Computed values

At the HSE06@PBE level, AlB<sub>3</sub>N<sub>2</sub>As<sub>2</sub> (Pmm2, No. 25) (under an applied pressure of 4 GPa) shows a computed bandgap energy of 0.9 eV.

According to DFT-PBEsol, Al3P2As (P3m1) has a hole effective mass m<sub>h</sub>* harmonically averaged over directions of 0.307 m₀, a shear modulus (VRH average) of 43.56 GPa, an aggregate Young's modulus Y (VRH) of 111.0 GPa, an elastic modulus C<sub>11</sub> of 148.4 GPa and an elastic modulus C<sub>12</sub> of 53.02 GPa.

At the WC level, ordered Hf<sub>0.25</sub>Ti<sub>0.75</sub>O<sub>2</sub> (Cmmm, No. 65) (remark: doubtful) shows an electron band mass of 1.01 m₀.

According to DFT-PBE, GaIn<sub>2</sub>ScO<sub>6</sub> (R3, No. 146) has a lattice parameter along the a axis of 5.381 Å, a c-axis lattice parameter of 14.40 Å, a ρ<sub>calc</sub> of 6.072 g/cm3, an average nearest-neighbor distance of 2.050 Å, a shortest Ga–X distance (X in the first shell) of 1.986 Å and a longest center-to-vertex distance in the Ga coordination polyhedron of 2.123 Å.

At the HSE06@PBE level, ordered Ga<sub>0.75</sub>Al<sub>0.25</sub>P (Cm, No. 8) ((010) biaxial strain, ε = +2%) shows a computed minimum vertical band gap of 2.388 eV.

At the DFT-PBEsol level, NbW (Cmmm, No. 65) (at the lattice parameters of WMo) shows a density of states within about 0.2 eV of the Fermi energy of 0.562 states/eV per atom and an average Fermi velocity of 8.227 10⁵ m/s.

At the DFT-r2SCAN level, Li8TiGeO8 (Amm2) shows an electron band mass of 1.13 m₀.

At the DFT-r2SCAN level, TiPt2NiSi4 (Pm) shows a density of states within about 0.2 eV of the Fermi energy of 0.499 states/eV per atom.

At the DFT (LDA) level, CaBaF<sub>2</sub>Cl<sub>2</sub> (R-3m, No. 166) (under an applied pressure of 1 GPa) shows a hole effective mass m<sub>h</sub>* harmonically averaged over directions of 3.685 m₀.

According to DFT-PBEsol, ordered Sc<sub>0.5</sub>In<sub>0.5</sub>N (P3m1, No. 156) ((0001) biaxial strain, ε = -1.5%) (remark: without LO-TO splitting) has a highest-frequency Γ mode without LO–TO splitting of 575 cm⁻¹.

According to DFT-HSE06, ordered Sn<sub>0.2</sub>Si<sub>0.8</sub>C (I-4m2, No. 119) has a computed minimum vertical band gap of 2.101 eV.

According to HSE06+D3(BJ), In4Ga2P3As3 (Cm) has a computed minimum vertical band gap of 1.026 eV.

According to DFT-PBE, ordered Ge<sub>0.2</sub>Si<sub>0.8</sub> (R3m, No. 160) has an electron band mass of 0.26 m₀.

According to DFT-PBE, strontium titanium oxide (Amm2, No. 38) (uniaxially strained by -1.5% along [001]) has an elastic strain energy of 1.843 meV/atom and a tension-positive uniaxial stress of -3.114 GPa.

According to DFT-PBEsol, ScSbGe<sub>2</sub>Te<sub>2</sub> (P4mm, No. 99) has a density of states within about 0.2 eV of the Fermi energy of 0.478 states/eV per atom.

At the DFT (LDA) level, TaNbP2 (Imm2) shows a V/N of 15 Å³ per atom.

At the rev-vdW-DF2 level, ordered SnS<sub>0.5</sub>Se<sub>0.5</sub> (Pmn2<sub>1</sub>, No. 31) ((010) biaxial strain, ε = -1.5%) shows a V/N of 25 Å³ per atom.

According to PET-OMat-S (machine-learned potential), Li<sub>5</sub>AuCl<sub>6</sub> (R3, No. 146) has a V/N of 22 Å³ per atom.

According to r²SCAN+rVV10, Fe<sub>3</sub>Li<sub>3</sub>TeO<sub>8</sub> (R-3m, No. 166) (uniaxially strained by +1.6% along [0001]) has a largest on-site spin moment of 3.835 μ_B.

According to SevenNet-0 (machine-learned potential), In<sub>5</sub>GaN<sub>6</sub> (P3m1, No. 156) (uniaxially strained by -2.4% along [0001]) has a V/N of 15 Å³ per atom.

At the DFT-PBE level, TlScS<sub>2</sub> (P6<sub>3</sub>/mmc, No. 194) ((10-10) biaxial strain, ε = -1.2%) shows a hole effective mass m<sub>h</sub>* harmonically averaged over directions of 0.329 m₀, an elastic strain energy of 2.383 meV/atom and a ⟨σ<sub>∥</sub>⟩ (tension positive) of -1.300 GPa.

At the DFT-r2SCAN level, AlScY<sub>2</sub>N<sub>4</sub> (Pmm2, No. 25) (remark: doubtful: it includes the strain energy of another functional's geometry) shows a formation energy from the elements of -1.6 eV per atom.

According to DFT-PBEsol, ordered AlP<sub>0.5</sub>As<sub>0.5</sub> (R3m, No. 160) (uniaxially strained by -0.5% along [0001]) (remark: without LO-TO splitting) has a highest-frequency Γ mode without LO–TO splitting of 421 cm⁻¹.

According to HSE06@PBE, ordered K<sub>0.5</sub>Li<sub>0.5</sub>O (P6<sub>3</sub>/mmc, No. 194) has a computed bandgap energy of 4.5 eV.

At the DFT (LDA) level, vanadium dioxide (Pmc2<sub>1</sub>, No. 26) ((001) biaxial strain, ε<sub>∥</sub> = +4.5%, ε<sub>⊥</sub> = 0) (remark: not the ground state) shows a density of states within about 0.4 eV of the Fermi energy of 0.836 states/eV per atom and a largest on-site spin moment of 0.858 μ_B.

At the DFT-PBEsol level, YTaO4 (P-4m2) (at 7.5 GPa) shows a V/N of 11 Å³ per atom. Experimentally, YTaO4 (P2/c) at ambient pressure has a volume of 12.22 Å³/atom (diffraction).

At the HSE06@PBE level, Na3InF6 (Fm-3m) (at 20 GPa) shows a computed minimum vertical band gap of 7.569 eV.

According to DFT (LDA), zinc-blende gallium antimonide ((001) biaxial strain, ε = +1%) has a computed bandgap energy of 0.0 eV. Measurements on unstrained GaSb (zincblende, F-43m) find a band gap of 0.81 eV (4 K).

At the TPSS level, Heusler VNi2Sn (Fm-3m) (remark: not the ground state) shows a magnetic moment of 0.1 μB per atom.

According to DFT-PBEsol, ordered Hg<sub>0.25</sub>Zn<sub>0.75</sub>S (P-4m2, No. 115) ((001) biaxial strain, ε = -2.4%) has a V/N of 20 Å³ per atom.

According to HSE06@PBE, YLuO<sub>3</sub> (P3m1, No. 156) has a computed minimum vertical band gap of 6.267 eV.

According to DFT-HSE06, ordered Ga<sub>0.25</sub>Al<sub>0.75</sub>N (P3m1, No. 156) has a computed bandgap energy of 4.7 eV. In the lab, Ga0.25Al0.75N (alloy, P63mc) shows a band gap of 5.2 eV (film, doped, 295 K, photoluminescence).